PBE0 gives tetragonal TiSi3O8 (P-4, tetragonal) a theoretical direct gap E_g,dir of 6.924 eV.
LDA predicts that 2H-AlN has a mean atomic volume of 10.3 Å^3/atom. In the lab, it shows a volume of 10.43 Å³/atom (diffraction).
r2SCAN+D3(BJ) gives rhombohedral Na3SI (R3m, rhombohedral) a mean atomic volume of 28.3 Å^3/atom.
PBE gives hcp Mg (P63/mmc) a lowest ω_opt(Γ) (< 0 if imaginary) of 155.7 1/cm.
PBEsol predicts that Zn3S2Se (P3m1) (-3% biaxial strain in the (0001) plane) has a theoretical direct gap E_g,dir of 1.420 eV.
PBEsol gives monoclinic GeSi2O6 (C2, monoclinic) (-1.2% [001] uniaxial strain) a mean atomic volume of 13.0 Å^3/atom.
vdW-DF2 predicts that tetragonal Zr2PbSrO6 (I-42m, tetragonal) (remark: doubtful) has a conduction-band effective mass of 0.53 mₑ.
PBEsol predicts that trigonal NbHf2O6 (P-3m1, trigonal) has a mean atomic volume of 10.5 Å^3/atom.
optB88-vdW predicts that orthorhombic C (Fmmm, orthorhombic) (+2% [100] uniaxial strain) has a strain-induced change in total energy of 10.88 meV/atom and an axial stress under uniaxial loading (tensile positive) of 19.49 GPa.
r2SCAN gives rhombohedral CdPbSeTe (R3m, rhombohedral) (+1.6% strain along [0001], no Poisson relaxation) a mean nearest-neighbour distance of 3.000 Å.
MACE-MPA-0 (machine-learned potential) predicts that cubic TlLiCl3 (Fm-3m, cubic) (remark: without LO-TO splitting) has an ω_max(Γ) of 229 1/cm.
r2SCAN gives spinel TiCrCuS4 (Imma, orthorhombic) a distance from copper to the furthest atom in its first coordination sphere of 2.257 Å.
PBEsol gives trigonal GaY2LaO6 (P3m1, trigonal) a mass per unit volume of 6.133 g cm⁻³, a mean nearest-neighbour distance of 2.209 Å, a cell parameter a of 3.641 Å, a c-axis lattice parameter of 11.38 Å and a mean bond length between the Ga site and its 4 nearest neighbours of 2.084 Å.
GFN1-xTB (tight binding) gives monoclinic ordered MoSe0.75S1.25 (Cm, monoclinic) (remark: doubtful: it relaxed to a cell whose proportions differ from the given one's by over 8%) a direction-averaged hole mass m_h (harmonic mean) of 1.222 mₑ.
PBEsol gives antiperovskite InTi3N (+1.5% [110] uniaxial strain) a strain-induced change in total energy of 0.317 meV/atom and an axial stress under uniaxial loading (tensile positive) of 0.993 GPa.
r2SCAN predicts that monoclinic NbTa2CN2 (Pm, monoclinic) has a mean bond length between the Nb site and its 6 nearest neighbours of 2.196 Å.